DFT results

B2 cobalt monosilicide ((001) plane strained biaxially by -0.75%) was studied in PBEsol, where its volume equals 10.5 Å³/atom.
monoclinic AsBi2SbSc4 [P2/m, monoclinic] was studied in PET-MAD-S 1.6 (machine-learned potential), where its volume equals 25.0 Å³/atom.
tetragonal Hf2InNb2 [I4/mmm, tetragonal] was studied in MACE-MPA-0 (machine-learned potential), where its volume equals 20.4 Å³/atom.
GaN [P42/mnm] was studied in LDA, where its volume equals 11.6 Å³/atom. When GaN (P63mc) is measured, the volume is 11.52 Å³/atom (diffraction).
rhombohedral Al2AsIn3N4 [R3m, rhombohedral] was studied in HSE06, where its volume equals 15.6 Å³/atom.
Pb2BO3Br [P321] was studied in TPSS, where its volume equals 21.2 Å³/atom.
Within MACE-MPA-0 (machine-learned potential), orthorhombic Au2IRb3 [Immm, orthorhombic] is found to have a volume of 45.8 Å³/atom.
Within HSE06, tetragonal lithium tetraselenophosphate [I-42m, tetragonal] is found to have a volume of 23.0 Å³/atom.
Within r2SCAN+rVV10, tetragonal CoNi3Sc6Zn2 [I4mm, tetragonal] ((001) plane strained biaxially by -0.8%) is found to have a volume of 16.1 Å³/atom.
Within r²SCAN, orthorhombic CrTi2 [Cmcm, orthorhombic] is found to have a volume of 15.1 Å³/atom.
monoclinic AlPd2Pt2 [C2/m, monoclinic] was studied in EAM (force field), where its volume equals 14.8 Å³/atom.
Within PBEsol, tetragonal LiS2Y [I4_1/amd, tetragonal] is found to have a volume of 19.8 Å³/atom.
Within r²SCAN, triclinic AlCuInLiS3Te [P1, triclinic] is found to have a volume of 22.5 Å³/atom.
cubic Nb3Ru [Fm-3m, cubic] was studied in r²SCAN, where its volume equals 16.6 Å³/atom.
rhombohedral yttrium orthoaluminate [R-3, rhombohedral] was studied in LDA, where its volume equals 10.9 Å³/atom. Experimentally, YAlO3 (P63/mmc) has a volume of 12.34 Å³/atom (diffraction).
monoclinic Ag2Cu6IrPt [Pm, monoclinic] was studied in r2SCAN+rVV10, where its volume equals 13.3 Å³/atom.
6H-zinc sulfide (under 4.5 GPa) was studied in PBEsol, where its volume equals 18.3 Å³/atom. Experimentally, ZnS (8-layer polytype, P63mc) at ambient pressure has a volume of 19.71 Å³/atom (diffraction).
hexagonal NiPPd [P-62m, hexagonal] was studied in HSE06, where its volume equals 12.2 Å³/atom.
cubic CuInMgY [F-43m, cubic] was studied in LAK, where its volume equals 22.1 Å³/atom.
Within r2SCAN+D3(BJ)-ATM, orthorhombic AgLuSe3Sr [Cmcm, orthorhombic] is found to have a volume of 24.7 Å³/atom.
Within r2SCAN+rVV10, AlSiSe [R-3m] is found to have a volume of 23.4 Å³/atom.
hexagonal CsF2I [P6_3/mmc, hexagonal] was studied in PBEsol, where its volume equals 32.4 Å³/atom.
Within PBEsol, rhombohedral SbSc2Te [R3m, rhombohedral] is found to have a volume of 24.7 Å³/atom.
Within TPSS, Mg2Ge3 [Pnnm] is found to have a volume of 21.1 Å³/atom.